DFT results

Pb4SnS5 (I4/m), (110) surface, 19.7 Å film
functional: HISS
calculated band-gap energy: 1.03 eV
measured: bulk Pb0.8Sn0.2S (alloy, Pnma): band gap = 1.22 eV (295 K, diffuse reflectance)